Compound  Space group  System  Theory  Result  lab value
NbW₇  P4/mmm, #123  at 12 GPa  DFT-r2SCAN  lattice constant a 4.447 angstrom; lattice parameter c 6.279 angstrom; density 18.45 g cm⁻³; mean nearest-neighbor separation 2.719 angstrom; shortest bond length from W to its first coordination sphere 2.716 angstrom; longest W bond length in the first coordination shell 2.728 angstrom  -
CsIn3  I-4m2  -1% uniaxial strain along [001]  DFT-HSE06  lattice constant a 7.174 angstrom; lattice parameter c 16.78 angstrom; density 5.508 g cm⁻³; mean nearest-neighbor separation 3.179 angstrom; shortest bond length from Cs to its first coordination sphere 3.986 angstrom; longest Cs bond length in the first coordination shell 4.652 angstrom  unstrained CsIn3 (I-4m2): a = 7.047, c = 16.803 Å (diffraction)
Mn₃B₂  P4/mbm, #127  at 6 GPa  DFT-PBEsol  lattice constant a 5.367 angstrom; lattice parameter c 2.881 angstrom; density 7.461 g cm⁻³; mean nearest-neighbor separation 2.009 angstrom; average distance from the Mn site to the atoms in its nearest-neighbour shell 2.143 angstrom  -
VCrB2  Amm2  +2.25% biaxial strain in the (001) plane  DFT-r2SCAN  lattice constant a 2.993 angstrom; unit-cell edge length b 3.041 angstrom; lattice parameter c 7.821 angstrom; density 5.812 g cm⁻³; mean nearest-neighbor separation 2.014 angstrom; shortest bond length from Cr to its first coordination sphere 2.227 angstrom  -